Calculated properties

## hexagonal GaCN2 (P63/mmc, hexagonal)
r²SCAN results
density of states within about 0.2 eV of the Fermi level: 0.149 states/eV per atom

## trigonal Hf2PtSe4Te2 (P3m1, trigonal)
rev-vdW-DF2 results
theoretical band gap: 0.00 eV

## tetragonal CuVOTe (P4/nmm, tetragonal), (001) biaxial strain, ε_∥ = +1%, ε_⊥ = 0
GGA-PBE results
net magnetic moment: 0.53 μB per atom

## GaN (P63/mmc)
PBE+D3(BJ) results
formation energy: -0.01 eV per atom
observed: GaN (P63mc): formation enthalpy = -130 kJ/mol (a quantity whose measured values have been debated)

## tetragonal Sr2HfZrO6 (P4/mmm, tetragonal), keeping the Ba2HfZrO6 lattice
GGA-PBEsol results
elastic constant C33: 306.1 GPa
elastic constant C44: 76.27 GPa
Poisson's ratio (Hill average): 0.239
longitudinal speed of sound in a polycrystal: 6.561 km/s
transverse speed of sound in a polycrystal: 3.844 km/s
elastic Debye temperature: 521.1 K

## WReS4 (P-6m2), at 1 GPa
rVV10 results
density of states within about 0.2 eV of the Fermi level: 0.533 states/eV per atom
spin polarisation near the Fermi level: 21.16 %
largest spin moment on one atom: 0.332 μB

## InPt2 (Fd-3m)
GGA-PBE results
density: 15.08 g/cm³
mean distance to the nearest neighbour: 2.854 Å
lattice constant a: 7.634 Å
mean distance from the In site to its 16 nearest neighbours: 3.200 Å

## RbMnTe2 (I-4m2), +1.5% biaxial strain in the (001) plane
PET-OMat-S (machine-learned potential) results
volume: 35.5 Å³ per atom

## V5B2Si (I4/mcm), +2.4% uniaxial strain along [100]
WC results
density of states within about 0.4 eV of the Fermi level: 0.494 states/eV per atom

## tetragonal MgSnS2 (P4/nmm, tetragonal), at p = 4 GPa
r²SCAN+rVV10 results
hole mass (harmonic mean over directions): 0.774 m_e

## WC-type TaAs, (0001) plane strained biaxially by -1.5%
GGA-PBE results
remark: without LO-TO splitting
highest zone-center phonon frequency: 241 cm⁻¹
observed: TaAs (I41md): highest zone-centre phonon = 261 cm⁻¹ (at room temperature, by polarised Raman scattering, on a single crystal)

## orthorhombic W2MoSi6 (C222, orthorhombic)
GGA-PBE results
volume: 13.6 Å³ per atom

## monoclinic InTaCl8 (P2, monoclinic)
PET-OMat-S+D3(BJ) (machine-learned potential) results
remark: without LO-TO splitting
highest zone-center phonon frequency: 403 cm⁻¹

## rhombohedral ordered Ta0.2Nb0.8P (R-3m, rhombohedral)
GGA-PBE results
density of states within about 0.2 eV of the Fermi level: 0.705 states/eV per atom

## B1 MgO, (111) plane strained biaxially by +1.5%
DFT-LDA results
volume: 9.4 Å³ per atom
observed: unstrained MgO (Fm-3m): volume = 9.34 Å³/atom (296 K, diffraction)

## half-Heusler MnPdSb (F-43m)
GGA-PBE results
lowest optical phonon at the zone centre (negative if imaginary): 147.8 cm⁻¹

## trigonal Hf3S2Se3Te (P3m1, trigonal), (0001) plane strained biaxially by +1.2%
rev-vdW-DF2 results
energy relative to the unstrained cell: 2.526 meV/atom
mean in-plane stress, positive in tension: 1.493 GPa

## rhombohedral Li3Al2 (R-3m, rhombohedral)
PET-MAD-S 1.6 (machine-learned potential) results
volume: 16.4 Å³ per atom

## trigonal PdPtS2 (P-3m1, trigonal)
MACE-MPA-0 (machine-learned potential) results
lowest optical phonon at the zone centre (negative if imaginary): -54.64 cm⁻¹

## trigonal ordered Ga0.5Al0.5N (P3m1, trigonal)
GGA-PBE results
static dielectric constant: 9.8

## GeSi7 (Cm), at 2 GPa
Tersoff (force field) results
volume: 19.9 Å³ per atom

## hexagonal TiO (P63/mmc, hexagonal)
LDA (VWN) results
remark: doubtful: it includes the strain energy of another functional's geometry
energy relative to the C2/m structure: 46.75 meV/atom

## TaMo2 (Fmmm), on the lattice of WMo2
LDA (VWN) results
density of states within about 0.2 eV of the Fermi level: 0.514 states/eV per atom
mean Fermi velocity: 7.815 10⁵ m/s

## Li2ZrTeO6 (R3), +1.6% biaxial strain in the (0001) plane, other dimensions held
GGA-PBE results
static dielectric constant: 26.9